TaC [P63/mmc] by r2SCAN => energy above the convex hull of competing phases 11 meV atom⁻¹, total DOS at the Fermi energy 0.24 per eV per atom
Ga$_3$O$_4$ [No. 10] by r2SCAN => E$_{form}$ -1.92 eV atom⁻¹
tetragonal PbTiO$_3$ by r²SCAN+rVV10 => magnetization M 0.00 Bohr magnetons per atom
MnF2 [Fm-3m] by r2SCAN => V/N 11.4 Å^3/atom; vs experiment: MnF2 (P42/mnm): volume 13.10 Å³/atom (diffraction)
ordered In$_{0.75}$Ga$_{0.25}$N [No. 8] by r2SCAN => electron-phonon coupling strength calculated with r2SCAN at a hole concentration of 0.05 per atom 0.12, r2SCAN ω$_{ln}$ for hole doping of 0.05 per atom 22.9 meV, T$_c$ (anisotropic, r2SCAN, 0.05 holes/atom) 0.0 K, r2SCAN T$_c$ for p-type doping of 0.05 holes per atom 0.0 K
CrFe3Si4 [Im-3m] by r2SCAN => computed energy gap 0.00 eV
FePtAl$_2$ [No. 123], (101) slab by r2SCAN => work function 4.48 eV
SrCa$_3$Al$_2$Si$_6$ [No. 164] by r2SCAN => computed energy gap 0.00 eV